We ran r²SCAN on antifluorite Na2O and found that its atomic volume is 14 Å³ per atom. Measurements on Na2O (Fm-3m) find a volume of 14.25 Å³/atom (diffraction).
We ran r²SCAN on the (2-1-12) surface of As2CdO6 [P-31m, trigonal] and found that its specific surface energy is 1.0 J/m².
When WMoS4 [Pnma] is calculated with r²SCAN, the atomic volume is 19 Å³ per atom.
We ran r²SCAN on Pr4Ru3Rh12Hg9B8 [Cmmm] and found that its atomic volume is 16 Å³ per atom.
We ran r2SCAN with the RPA's correction on a neutral S vacancy in AlSiS [R-3m] and found that its RPA-corrected sulfur vacancy formation energy is 4.53 eV.
When Mg7Mo16O56Os [P1, triclinic] is calculated with HSE06, the calculated bandgap is 1.8 eV.
When pyrochlore Gd2O7Pd2 is calculated with r²SCAN, the modulus of rigidity is 95 GPa and the elastic modulus is 246 GPa.
We ran DD-RSH-CAM, as a correction to r2SCAN+rVV10 on the (010) surface of AlCsTe4Zn2 [C222_1, orthorhombic] and found that its ionization energy (IE) calculated with the DD-RSH-CAM hybrid functional is 2.17 eV and its DD-RSH-CAM electron affinity is -0.32 eV.